beta-MoB (Cmcm) by HSEsol (remark: without LO-TO splitting) => highest Γ-point phonon frequency 709 cm^-1
Cu3Au-type Pt3Sn, +0.5% biaxial strain in the (111) plane by DFT-PBEsol (remark: without LO-TO splitting) => highest Γ-point phonon frequency 174 cm^-1
Li2Cd2PSb (R3m) by DFT-PBEsol (remark: without LO-TO splitting) => highest Γ-point phonon frequency 309 cm^-1
CdCrF6 (R-3) by DFT-PBEsol (remark: without LO-TO splitting) => highest Γ-point phonon frequency 615 cm^-1
sodium silver bromide NaAg4Br5 (I4/mmm) by DFT (r2SCAN) (remark: without LO-TO splitting) => highest Γ-point phonon frequency 168 cm^-1
epsilon-titanium monoxide, +3% biaxial strain in the (0001) plane by hybrid DFT (HSE06) (remark: without LO-TO splitting) => highest Γ-point phonon frequency 555 cm^-1
TiPtHg (P4/nmm) by hybrid DFT (HSE06) (remark: without LO-TO splitting) => highest Γ-point phonon frequency 265 cm^-1
ordered In0.5Ga0.5N (P3m1), -2% uniaxial strain along [0001] by GFN1-xTB (tight binding) (remark: without LO-TO splitting) => highest Γ-point phonon frequency 478 cm^-1
Mg2STe6Zn5 (R3m) by DFT-PBEsol (remark: without LO-TO splitting) => highest Γ-point phonon frequency 310 cm^-1
potassium cobalt selenide KCoSe2 (R3m) by PET-OMat-S (machine-learned potential) (remark: without LO-TO splitting) => highest Γ-point phonon frequency 254 cm^-1
LiBaP (P4/nmm) by SevenNet-l3i5 (machine-learned potential) (remark: without LO-TO splitting) => highest Γ-point phonon frequency 343 cm^-1
TaC (tantalum carbide) (P-62m) by PET-OMat-S (machine-learned potential) (remark: without LO-TO splitting) => highest Γ-point phonon frequency 763 cm^-1
V2Ni2PtPd intermetallic (Pmm2) by CHGNet 0.3.0 (machine-learned potential) (remark: without LO-TO splitting) => highest Γ-point phonon frequency 211 cm^-1
aluminum tin selenide Al2SnSe (I-42d) by DFT (r2SCAN) (remark: without LO-TO splitting) => highest Γ-point phonon frequency 347 cm^-1
BeCd4S5 (I-4), at 0.5 GPa by DFT-PBEsol (remark: without LO-TO splitting) => highest Γ-point phonon frequency 506 cm^-1
BN (boron nitride) (Fmm2) by BEEF-vdW (remark: doubtful: it relaxed to a cell whose proportions differ from the given one's by over 8%; without LO-TO splitting) => highest Γ-point phonon frequency 1334 cm^-1 [experiment: BN (hexagonal, P63/mmc): highest zone-centre phonon = 1370 cm⁻¹ (Lorentz oscillator parameters from literature infrared data)]